With r²SCAN+U+rVV10, we obtain for Cs₃Fe₂Cl₉ (space group P6₃/mmc) a volume of 28.3 Å³/atom. In experiments on it, the volume is 28.79 Å³/atom (diffraction). Calculations on NiCo₂SbO₆ (space group R3) with r2SCAN meta-GGA yield a volume of 10.2 Å³/atom. Calculations on MnAuGa (space group P-62m) with r2SCAN meta-GGA yield a volume of 16.6 Å³/atom. With DFT (PBE), we obtain for MgTe (space group F4̄3m) a volume of 34.5 Å³/atom. Measurements on MgTe (P63mc) find a volume of 33.00 Å³/atom (diffraction). Calculations on Li2BeO2 (space group P21/c) with r2SCAN meta-GGA yield a volume of 7.7 Å³/atom. With r²SCAN+rVV10, we obtain for CrVAs₂O₆ (space group P3̄1c) a volume of 13.0 Å³/atom. With r²SCAN+rVV10, we obtain for ordered IrSBr₀.₅Cl₀.₅ (space group Pmm2) a volume of 20.9 Å³/atom. With r²SCAN+rVV10, we obtain for TlSnI₃ (space group Cmcm) a volume of 39.4 Å³/atom. Calculations on BaCuMnO₃ (space group C2/c) with r2SCAN meta-GGA yield a volume of 15.4 Å³/atom. With r2SCAN meta-GGA, we obtain for BeP₂O₆ (space group I4̄2m) a volume of 15.4 Å³/atom. When BeP2O6 (P21/c) is measured, the volume is 11.51 Å³/atom (diffraction). With r2SCAN meta-GGA, we obtain for Mn₃Fe₃Al₂C (space group R3m) a volume of 11.9 Å³/atom. With r²SCAN+rVV10, we obtain for ordered BaTa₂Se₂.₅S₁.₅ (space group Cm) a volume of 23.6 Å³/atom. Calculations on VCr4 (space group I4/mmm) with DFT (PBE) yield a volume of 11.9 Å³/atom. Calculations on Lu₆AgC₂Bi (space group Fm3̄m) with r2SCAN meta-GGA yield a volume of 21.4 Å³/atom. Calculations on TiCr₂H₆ (space group Immm) (NSP calculation) with r2SCAN meta-GGA yield a volume of 6.1 Å³/atom. Calculations on K₃SbS₃ (space group R3c) with r2SCAN meta-GGA yield a volume of 30.2 Å³/atom.